First-principles data

formula	symmetry	system	method	result	experimental value
cubic cadmium(II) fluoride	-	-1.5% strain applied along the [110] axis	WC	electron band mass 0.37 m_e	unstrained CdF2 (Fm-3m): electron mass = 0.4 m_e
anatase hafnia	-	-	PET-OMat-S (machine-learned potential)	V/N 14.1 Å³ per atom	HfO2 (P21/c): volume = 11.53 Å³/atom (diffraction)
K2MgH4	I4/mmm	(001) biaxial strain, ε = +3.6%	PBEsol	a-axis length 4.135 Å; cell length c 13.18 Å; mass density 1.570 g/cm3; mean nearest-neighbour distance 2.218 Å; shortest bond length from H to its first coordination sphere 1.972 Å; distance from hydrogen to the furthest atom in its first coordination sphere 2.068 Å	unstrained K2MgH4 (I4/mmm): a = 4.036, c = 13.592 Å (diffraction)
LiHfAu2	Fm-3m	at 2 GPa	RPBE	electronic density of states near the Fermi level (within about 0.2 eV) 0.593 states/eV per atom; mean magnitude of the group velocity on the Fermi surface 6.127 10⁵ m/s	-